Calculations on C54 TiSi2 (Fddd) (-2% biaxial strain in the (001) plane) with PBEsol yield a lattice constant a of 4.667 Å, a lattice constant b of 8.018 Å, a c-axis lattice parameter of 8.539 Å, a theoretical density of 4.326 g/cm^3, a ⟨d<sub>NN</sub>⟩ of 2.517 Å and a shortest Si nearest-neighbour distance of 2.510 Å. When TiSi2 (Fddd) is measured, a = 4.8, b = 8.268, c = 8.552 Å (diffraction, on the paper's own axes). When unstrained TiSi2 (Fddd) is measured, the density is 4 g/cm³ (300 K).
Calculations on carobbiite (potassium fluoride) with PBEsol (remark: without LO-TO splitting) yield a highest optical phonon frequency at Γ of 184 cm^-1. As measured, KF (Fm-3m) has a highest zone-centre phonon of 185.8 cm⁻¹.